Q: What does r2SCAN50 give for YbCs2Cl4 (I4/mmm) ((001)-plane biaxial strain: +1.5%) (remark: doubtful: the step to a band edge, which was taken from another method's bands, may not hold here)?
A: The theoretical band gap is 6.93 eV.

Q: What does hybrid DFT (HSE06) give for antifluorite Li2O ([001] axis strained uniaxially by +1.5%)?
A: The theoretical band gap is 6.60 eV.
When unstrained Li2O (Fm-3m) is measured, the band gap is 8.0 eV.

Task: estimate the HISS result for SnIn3AgAu (Pmm2) (at 3 GPa).
Answer: theoretical band gap 0.00 eV

Q: What does vdW-DF2 give for Sc2Ni2Si (Immm) (-2.25% biaxial strain in the (001) plane)?
A: The theoretical band gap is 0.00 eV.

Q: What does DFT (r2SCAN) give for Al2In3As2Sb3 (Imm2)?
A: The theoretical band gap is 0.48 eV.

Task: estimate the hybrid DFT (HSE06) result for SnSi7 (Pmm2).
Answer: theoretical band gap 0.87 eV

Task: estimate the DFT (r2SCAN) result for Ga4InAs5 (R3m).
Answer: theoretical band gap 0.43 eV
As measured, Ga0.8In0.2As (alloy, F-43m) has a band gap of 1.13 eV (film, 300 K, direct, epitaxial single crystal on (100) GaAs, n = 1e17 to 1e18 cm-3, electroreflectance).

Q: What does GW (G0W0 from r2SCAN) give for Al2In3As5 (R3m) ([0001] axis strained uniaxially by +1.5%)?
A: The theoretical band gap is 0.96 eV.

Q: What does DFT (LDA) give for Sc2Te (I4/mmm) ((001)-plane biaxial strain: +1.5%)?
A: The theoretical band gap is 0.00 eV.

Q: What does hybrid DFT (HSE06) give for RbSiH2 (C2) (-1% biaxial strain in the (100) plane)?
A: The theoretical band gap is 2.93 eV.

Q: What does DFT (r2SCAN) give for Cu2Lu2Sr2Se3S3 (Cm) ([010] axis strained uniaxially by +3%)?
A: The theoretical band gap is 1.54 eV.

Q: What does DFT (LDA) give for In3N2P (P3m1)?
A: The theoretical band gap is 0.00 eV.

Task: estimate the hybrid DFT (HSE06) result for BSiSbN4 (R3) (on the lattice of BSiPN4) (remark: doubtful: two programs disagree under PBEsol).
Answer: theoretical band gap 5.07 eV

Q: What does hybrid DFT (HSE06) give for YNaAs2O7 (C2) ([100] axis strained uniaxially by +1%)?
A: The theoretical band gap is 5.74 eV.

Q: What does GW (G0W0 from r2SCAN) give for Al2Sr3O6 (I4/mmm)?
A: The theoretical band gap is 3.88 eV.
Measurements on Al2Sr3O6 (Pa-3) find a band gap of 6.3 eV.

Task: estimate the DFT (r2SCAN) result for Ga3Al2BP6 (Pmm2).
Answer: theoretical band gap 1.03 eV

Task: estimate the DFT-PBEsol result for BiLaLi2Te4 (P2/m) (at the lattice parameters of Li2YBiTe4).
Answer: theoretical band gap 1.14 eV

Task: estimate the hybrid DFT (HSE06) result for TlK2CsCl4 (P2/m).
Answer: theoretical band gap 5.12 eV

Q: What does hybrid DFT (HSE06) give for TiPbO3 (R3m)?
A: The theoretical band gap is 3.55 eV.

Task: estimate the HSE03 result for BiSeCl (P3m1).
Answer: theoretical band gap 1.84 eV

Q: What does hybrid DFT (HSE06) give for Sn3Si4 (R-3m) (remark: doubtful)?
A: The theoretical band gap is 0.21 eV.

Task: estimate the HISS result for GaRhRuTa (F-43m).
Answer: theoretical band gap 0.00 eV

Q: What does hybrid DFT (HSE06) give for BeO (Fm-3m)?
A: The theoretical band gap is 10.39 eV.
In experiments on BeO (P63mc), the band gap is 10.6 eV.

Q: What does PBE0+SOC give for Zn4BeSe5 (R3m)?
A: The theoretical band gap is 3.25 eV.

Q: What does DFT-PBEsol give for Cs2Ca2AsBi (P4mm)?
A: The theoretical band gap is 1.22 eV.

Q: What does HSEsol give for Au2PdNiSb8 (I4/mmm)?
A: The theoretical band gap is 0.00 eV.

Task: estimate the LC-ωPBE result for Ge2Sn3 (R3m) (+4.5% biaxial (0001) strain at constant perpendicular cell length).
Answer: theoretical band gap 2.97 eV

Task: estimate the DFT-PBEsol result for Ca5SrS2Se4 (C2/m).
Answer: theoretical band gap 1.90 eV

Task: estimate the hybrid DFT (HSE06) result for Ti3CuN (P63/mmc) (on the lattice of Ti3AuN).
Answer: theoretical band gap 0.00 eV

Q: What does DFT (r2SCAN) give for SnLaRbBr6 (P312) ((11-20)-plane biaxial strain: +1%)?
A: The theoretical band gap is 3.45 eV.

Q: What does DD-RSH-CAM give for RbCs2AsF6 (Fm-3m)?
A: The theoretical band gap is 8.39 eV.

Task: estimate the mBEEF result for Hf2Ge (I4/mcm).
Answer: theoretical band gap 0.00 eV
When Hf2Ge (I4/mcm) is measured, the band gap is 0 eV (metallic, no gap).